Calculated properties

| compound | symmetry | system | theory | remark | elastic Debye temperature [K] | measured |
|---|---|---|---|---|---|---|
| TiMoN | P3m1 | - | PBEsol | - | 616.7 | - |
| hexagonal HfMoN2 | P-6m2, hexagonal | - | vdW-DF-cx | - | 508.9 | - |
| orthorhombic B4NP2As | Amm2, orthorhombic | - | GFN1-xTB (tight binding) | doubtful: the cell is unstable against strain in DFT | 878.4 | - |
| rock-salt CdTe | Fm-3m, cubic | - | MACE-MPA-0 (machine-learned potential) | - | 180.2 | CdTe (F-43m): Debye temperature = 160 K (calorimetric, limit T to 0 K) |
| KSbO3 | Pm-3m | at 2 GPa | PBEsol | - | 657.1 | - |
| trigonal ordered ZnSe0.5Te0.5 | P3m1, trigonal | - | vdW-DF-C09 | - | 231.9 | - |
| trigonal ordered In0.5Al0.5N | P3m1, trigonal | - | PBEsol | - | 528.5 | - |
| monoclinic RuFeTe4 | P2/m, monoclinic | - | r2SCAN | - | 355.5 | - |
| monoclinic Ga6AlP2As5 | Cm, monoclinic | - | SevenNet-l3i5 (machine-learned potential) | - | 313.3 | - |
| tetragonal ordered Ge0.125Si0.875 | P-4m2, tetragonal | - | GFN1-xTB (tight binding) | - | 497.0 | - |
| Mg | C2/m | - | PET-OMat-S (machine-learned potential) | - | 368.0 | Mg (hcp, P63/mmc): Debye temperature = 330 K (298 K, calorimetric) |
| hexagonal WMo2N3 | P63/mmc, hexagonal | - | PET-MAD-S 1.6 (machine-learned potential) | - | 599.6 | - |
| chalcopyrite MgSnAs2 | - | - | r2SCAN+D3(BJ) | - | 262.3 | - |
| cubic PbTe | Fm-3m, cubic | - | PBEsol | - | 185.5 | Debye temperature = 125 K (cubic, single crystal) |
| rhombohedral ordered Cd0.5Hg0.5Se | R3m, rhombohedral | - | PET-MAD-S 1.6 (machine-learned potential) | - | 156.9 | - |
| ZnO | - | - | PET-MAD-S 1.6+D3(BJ) (machine-learned potential) | - | 389.2 | Debye temperature = 416 K (wurtzite, extrapolated to 0 K) |
| rhombohedral MoIr | R-3m, rhombohedral | - | PBEsol | - | 442.7 | - |
| NbTiGe2 | Pmmm | - | PET-OMat-S (machine-learned potential) | - | 345.1 | - |
| cubic perovskite PbTiO3 | - | starting from the Pm-3m structure | LDA | - | 512.9 | PbTiO3 (P4mm): Debye temperature = 337 K (polycrystal, calorimetric, specific heat) |
| tetragonal TiAlC2 | P4/mmm, tetragonal | - | rev-vdW-DF2 | - | 798.7 | - |
| GaAl2P2Sb | P3m1 | - | r2SCAN | - | 402.4 | - |
| tetragonal ZrTiCo2Sb2 | P-4m2, tetragonal | - | LDA | - | 413.0 | - |
| rhombohedral Pb2NI | R-3m, rhombohedral | - | LDA | - | 169.6 | - |
| rhombohedral IrCu | R-3m, rhombohedral | - | PET-OMAD-S (machine-learned potential) | - | 369.0 | - |